Calculated properties

monoclinic Ba3HfTi2O9 [Cm, no. 8]; HSE06 hybrid DFT; calculated largest energy gap near the Fermi level: 3.637 eV; calculated energy of the lowest unoccupied state relative to the highest occupied state: 3.637 eV
triclinic InGa5N6 [P1, no. 1], neutral Ga vacancy (V_{Ga}) (site 4 of 5), periodic cell with 24 atoms; DFT-LDA (remark: doubtful: the moment doesn't fit the electron count, so bands are partly filled on this k-mesh); calculated largest energy gap near the Fermi level: 0.432 eV; calculated energy of the lowest unoccupied state relative to the highest occupied state: 0.000 eV
K2GeAs2 [Ibam], neutral As vacancy, 30-atom cell; PBE+D3(BJ) (remark: doubtful); calculated largest energy gap near the Fermi level: 0.360 eV
monoclinic GaAl2N3 [Cm, no. 8], Ge incorporated on the Ga sublattice (Ge_{Ga}) (site 2 of 2), 1/6 substitution; DFT-LDA; calculated largest energy gap near the Fermi level: 2.913 eV; calculated energy of the lowest unoccupied state relative to the highest occupied state: 0.000 eV [measured: GaAl2N3 (alloy, P63mc): band gap = 4.87 eV (film, optical transmittance and reflectance)]
orthorhombic Mg3ZnO4 [Cmmm, no. 65]; vdW-DF2; calculated largest energy gap near the Fermi level: 3.438 eV; calculated energy of the lowest unoccupied state relative to the highest occupied state: 3.438 eV
hexagonal WMoS4 [P-6m2, no. 187], neutral W-on-Mo antisite (W_{Mo}), periodic cell with 24 atoms; HSE06@PBE; calculated largest energy gap near the Fermi level: 1.328 eV; calculated energy of the lowest unoccupied state relative to the highest occupied state: 1.328 eV [measured: undoped WMoS4 (alloy, P63/mmc): band gap = 1.4 eV (photoluminescence at ambient conditions)]
SnGeSi4N8 [Pm], neutral Si vacancy (site 3 of 4), 28-atom cell; HSE06@PBE; calculated largest energy gap near the Fermi level: 1.386 eV; calculated energy of the lowest unoccupied state relative to the highest occupied state: 1.386 eV
orthorhombic MgTiN2 [Pnma, no. 62], vanadium incorporated on the Ti sublattice, 25% V-doped; mBJ; calculated largest energy gap near the Fermi level: 0.368 eV; calculated energy of the lowest unoccupied state relative to the highest occupied state: 0.000 eV